## VOF3 (vanadyl trifluoride) (I-4, #82)
r2SCAN+rVV10 results
V/N: 12 Å^3/atom
experiment: VOF3 (P21/c): volume = 13.02 Å³/atom (183 K, diffraction)